First-principles data

crystal & symmetry & system & functional & remark & result & observed \\
\hline
tetragonal copper zinc silicon selenide & No. 121 & - & PET-MAD-S 1.6 (machine-learned potential) & - & volume 21.2 Å³ per atom & - \\
monoclinic ordered Sc0.4In0.2Al0.4N & No. 12 & - & r²SCAN & - & lowest optical phonon at the zone centre (negative if imaginary) 132.7 cm⁻¹; mean lattice thermal conductivity at 300 K 6.175 W/(m K); mean lattice thermal conductivity at 300 K with a single isotope of each element 6.176 W/(m K) & - \\
cubic CoGeIrMn & No. 216 & P = 12 GPa & r²SCAN & - & volume 12.4 Å³ per atom & - \\
tetragonal HgNbRh2 & No. 139 & - & r²SCAN & without LO-TO splitting & top optical phonon 184 cm⁻¹ & - \\
tetragonal Au2PtSc3 & No. 123 & - & GGA-PBEsol & - & bulk modulus 128 GPa & - \\
wurtzite cadmium telluride & - & - & GGA-PBEsol & without LO-TO splitting & top optical phonon 144 cm⁻¹ & CdTe (F-43m): highest zone-centre phonon 141 cm⁻¹ (Raman scattering) \\
tetragonal CSi5Sn2 & No. 111 & - & TM & - & density of states within about 0.2 eV of the Fermi level 0.329 states/eV per atom & - \\
tetragonal I5In2K3 & No. 139 & - & GGA-PBEsol & - & mean electron mass 0.30 electron masses & - \\
monoclinic C3Ca2N6Zn & No. 12 & P = 16 GPa & HSE06+BSE & - & binding energy of the lowest direct exciton 0.963 eV; refractive index at 589 nm with excitons 2.047 & - \\
cubic AlCuIrNb & No. 216 & - & PBEsol+DMFT & - & theoretical band gap 0.00 eV & - \\
rhombohedral ordered In0.75Al0.25P0.75As0.25 & No. 160 & - & GGA-PBEsol & without LO-TO splitting & top optical phonon 425 cm⁻¹ & - \\
Al5P3Sb2 & Imm2 & - & HISS & - & theoretical smallest direct gap 1.150 eV & - \\
rhombohedral InN4Sc2Y & No. 166 & - & GGA-PBEsol & - & hole mass (harmonic mean over directions) 0.402 m_e; shear modulus (Hill average) 119.8 GPa; Young's modulus (Hill average) 297.5 GPa; elastic constant C11 371.9 GPa; elastic constant C12 109.5 GPa & - \\
ScAl2CNO & R-3m & - & r²SCAN & - & theoretical smallest direct gap 0.931 eV & - \\
tetragonal AgLaMg5 & No. 123 & - & HSE & - & volume 25.8 Å³ per atom & - \\
rhombohedral ordered Hg0.5Zn0.5S0.5Se0.5 & No. 160 & - & PET-OMAD-S (machine-learned potential) & - & lowest optical phonon at the zone centre (negative if imaginary) 21.21 cm⁻¹ & - \\
cubic Co2FeZn & No. 225 & - & r²SCAN & - & energy of formation -0.06 eV per atom & - \\
CdHg2In3Sb3Te3 & Cm & - & r²SCAN & - & energy of formation -0.28 eV per atom & - \\
rhombohedral Br4FLi5 & No. 166 & - & HSE & - & density 3.456 g/cm³; mean distance to the nearest neighbour 2.596 Å; lattice constant a 3.725 Å; lattice constant c 44.79 Å; mean distance from the Br site to its 6 nearest neighbours 2.679 Å & - \\
tetragonal CNTiV & No. 109 & - & HSE & - & theoretical band gap 0.00 eV & - \\
hexagonal CaIn2Pd4Y & No. 187 & - & GGA-PBEsol & - & bulk modulus 93 GPa & - \\
La2AgAuIn2Ga4 & C2 & - & HSEsol+SOC & - & theoretical band gap 0.00 eV & - \\
cubic Au3BMg & No. 221 & - & GGA-PBEsol & - & lowest optical phonon at the zone centre (negative if imaginary) -54.82 cm⁻¹ & - \\
CsAcTeSe & R3m & +1% uniaxial strain along [11-20] & rev-vdW-DF2 & - & volume 41.8 Å³ per atom & - \\